DFT results

Stillinger-Weber (force field) gives Zn5S2Te3 (Imm2) a G_VRH of 31.54 GPa, a Young's modulus E in the Hill approximation of 83.84 GPa, a highest zone-center phonon frequency of the computed cell of 430.6 cm^-1, a Poisson's ratio (Voigt–Reuss–Hill average) of 0.329, an isotropic aggregate V_P of 4.895 km s⁻¹ and an isotropic aggregate V_S of 2.470 km s⁻¹.

MGGAC predicts that YScCuIn (F-43m) has an average DOS within approximately ±0.2 eV of the Fermi level of 0.634 states/eV per atom and an avg. Fermi velocity v_F of 3.115 10⁵ m/s.

r2SCAN gives KBrCl2 (R-3m) a highest zone-center phonon frequency of the computed cell of 271.6 cm^-1 and an alloy formation enthalpy from the R-3m parent compounds KBr3 and KCl3 of -82.80 meV/atom.

PBEsol predicts that HfCoZn (Cmcm) (remark: without LO-TO splitting) has an ω_max(Γ) of 270 cm^-1.

PBEsol gives Ba3Te (C2/m) an average DOS within approximately ±0.4 eV of the Fermi level of 1.329 states/eV per atom and a highest zone-center phonon frequency of the computed cell of 110.3 cm^-1.

MACE-MPA-0 (machine-learned potential) gives Pb4SeS2Te (Cmmm) an incompressibility of 44 GPa.

PBE0 predicts that xenotime-type GdAsO4 has a magnetization M of 1.17 Bohr magnetons per atom.

r2SCAN gives FePd5 (P-62m) (remark: doubtful: two programs disagree under PBEsol) a heat of formation of -0.11 eV/atom.

PBEsol predicts that Na3ZnF6 (R3) (on the lattice of Na3HgF6) (remark: without LO-TO splitting) has an ω_max(Γ) of 397 cm^-1.

HSE06+BSE gives Mg4ZrSnO8 (P2/m) a BSE refractive index at 589 nm of 1.956.

PBEsol predicts that HfFe4Au (F-43m) has a cell volume per atom of 13.1 Å^3/atom.

MS-PBEl gives SrNiSi2 (C2/m) an average DOS within approximately ±0.4 eV of the Fermi level of 0.341 states/eV per atom.

r2SCAN gives La3CuN (P4/mmm) a free-carrier plasma energy averaged over all directions of 4.385 eV, a basal-plane Drude plasma energy ħω_p of 4.758 eV, a c-axis unscreened plasma energy of 3.524 eV, a ⟨ρλ⟩ (orientational average) of 12.14 10⁻¹⁶ Ω m², a basal-plane ρλ of 10.41 10⁻¹⁶ Ω m² and a bulk resistivity × MFP, c direction of 18.16 10⁻¹⁶ Ω m².

BEEF-vdW predicts that 1T-TaSe2 (P-3m1) has a cell volume per atom of 23.7 Å^3/atom. In the lab, TaSe2 (P63/mmc) shows a volume of 21.58 Å³/atom (diffraction).

TASK gives SnGe2SiO8 (P-4) an electron effective mass of 0.76 m₀.

PBEsol predicts that CdGa2Se2Te2 (C2) has a heat of formation of -0.45 eV/atom.

HISS predicts that HfTi2V6Mn3 (Immm) (under biaxial strain of -1.2% in the (001) plane) has a cell volume per atom of 13.2 Å^3/atom.

PBEsol gives LaNi2Ga2 (I4/mmm) (remark: doubtful: the cell is unstable against strain in DFT) an elastic stiffness coefficient c11 of 153.9 GPa, an elastic stiffness coefficient c12 of 70.13 GPa, an elastic stiffness coefficient c13 of 87.08 GPa, an elastic stiffness coefficient c33 of 116.6 GPa and an elastic stiffness coefficient c44 of -44.11 GPa.

r2SCAN predicts that ordered In2.5Ga0.5S4 (I-4) (ε = +2% along [110], all other strain components zero) has an average DOS within approximately ±0.4 eV of the Fermi level of 0.257 states/eV per atom, a total energy per atom referenced to zero strain of 2.557 meV/atom and a tension-positive uniaxial stress of 1.650 GPa.

HSE06 gives SrTiPt2Ga (I-4m2) (under biaxial strain of -1% in the (001) plane) a computed bandgap energy of 0.00 eV.

HSE06 gives zinc-blende CdS (F-43m) (uniaxial strain ∥ [001]: -1%) a computed bandgap energy of 1.88 eV. In experiments on unstrained CdS (sphalerite, F-43m), the band gap is 2.4 eV.

PBEsol predicts that IrSbP (P2_1/c) (under biaxial strain of +1.5% in the (001) plane) has a cell volume per atom of 18.8 Å^3/atom.

PBEsol predicts that Cu2InBTeSe3 (P1) has an electron effective mass of 0.08 m₀.

PET-OMAD-S (machine-learned potential) gives Al4N3P (P-43m) a cell volume per atom of 12.7 Å^3/atom.